In the lab, CaIrO3 (Cmcm) shows a volume of 11.31 Å³/atom (293 K, diffraction). post-perovskite calcium iridate was studied in HSE06, where its volume equals 11 A^3/atom.
Within r2SCAN, chalcopyrite BeSnAs2 is found to have a volume of 22 A^3/atom.
perovskite lanthanum tungsten nitride was studied in r2SCAN, where its volume equals 13 A^3/atom.
Within r2SCAN, cubic Ba2MgSeO6 (space group Fm-3m) is found to have a volume of 13 A^3/atom.
When MgSO4 (Pnma) is measured, the volume is 11.30 Å³/atom (4 K, diffraction). β-magnesium sulfate was studied in r2SCAN, where its volume equals 11 A^3/atom.
When HfMo2 (Fd-3m) is measured, the volume is 17.93 Å³/atom (diffraction). MgCu2-type HfMo2 was studied in r2SCAN, where its volume equals 18 A^3/atom.
In the lab, Sc3IrC4 (C2/m) shows a volume of 11.57 Å³/atom (diffraction). Within r2SCAN, monoclinic Sc3IrC4 (space group C2/m) is found to have a volume of 12 A^3/atom.
Within r2SCAN, cubic TaCu3 (space group Fm-3m) is found to have a volume of 13 A^3/atom.
Within r2SCAN, tetragonal beryllium molybdate (space group I-4) is found to have a volume of 19 A^3/atom.
Experimentally, Al4SiC4 (P63mc) has a volume of 11.20 Å³/atom (298 K, diffraction). hexagonal Al4SiC4 was studied in r2SCAN, where its volume equals 11 A^3/atom.
orthorhombic VCo5 (space group Cmmm) was studied in r2SCAN, where its volume equals 11 A^3/atom.
Within r2SCAN+D4, tetragonal Hf3Te2 (space group I4/mmm) is found to have a volume of 25 A^3/atom.
monoclinic Sc2TeSe2 (space group C2/m) was studied in r2SCAN, where its volume equals 26 A^3/atom.
monoclinic P2Te3 (space group C2/m) was studied in r2SCAN+rVV10, where its volume equals 28 A^3/atom.
LiAl2Te3I (space group Pma2) was studied in r2SCAN+rVV10, where its volume equals 32 A^3/atom.
Ba2ScCl7 (space group P21) was studied in r2SCAN+rVV10, where its volume equals 28 A^3/atom.